In2GaP3 in Imm2, -1.6% uniaxial strain along [001] by PET-OMat-S (machine-learned potential) (remark: without LO-TO splitting) → highest-frequency Γ mode without LO–TO splitting 350 1/cm
Mg4Se3Te in P3m1 by PBEsol (remark: without LO-TO splitting) → highest-frequency Γ mode without LO–TO splitting 316 1/cm
monoclinic Bi4CuAu3 in No. 10 by PET-MAD-S 1.6 (machine-learned potential) (remark: without LO-TO splitting) → highest-frequency Γ mode without LO–TO splitting 152 1/cm
tetragonal PbSi2C3 in No. 119 by PBEsol (remark: without LO-TO splitting) → highest-frequency Γ mode without LO–TO splitting 747 1/cm
rhombohedral Li2Na2OS in No. 166 by MACE-MPA-0 (machine-learned potential) (remark: without LO-TO splitting) → highest-frequency Γ mode without LO–TO splitting 400 1/cm
trigonal AlScCu2O4 in No. 164 by PBE (remark: without LO-TO splitting) → highest-frequency Γ mode without LO–TO splitting 732 1/cm
cubic Pd2LiAs in No. 225 by r2SCAN (remark: without LO-TO splitting) → highest-frequency Γ mode without LO–TO splitting 350 1/cm
rhombohedral LaCsS2 in No. 166, (0001) in-plane biaxial strain of +3%, no out-of-plane cell relaxation by PET-OMAD-S (machine-learned potential) (remark: without LO-TO splitting) → highest-frequency Γ mode without LO–TO splitting 199 1/cm
hexagonal Ir2Si in No. 194, at a pressure of 10 GPa by r2SCAN (remark: without LO-TO splitting) → highest-frequency Γ mode without LO–TO splitting 382 1/cm
tetragonal Sb2OSe2 in No. 129 by LDA (remark: without LO-TO splitting) → highest-frequency Γ mode without LO–TO splitting 416 1/cm
InP, +3.6% [110]/[001] shear strain by PBEsol (remark: without LO-TO splitting) → highest-frequency Γ mode without LO–TO splitting 301 1/cm; vs experiment: InP (F-43m): highest zone-centre phonon = 304 cm⁻¹ (at room temperature, by Raman scattering, on a single crystal)
hexagonal Ba in No. 194 by CHGNet 0.3.0 (machine-learned potential) (remark: without LO-TO splitting) → highest-frequency Γ mode without LO–TO splitting 62 1/cm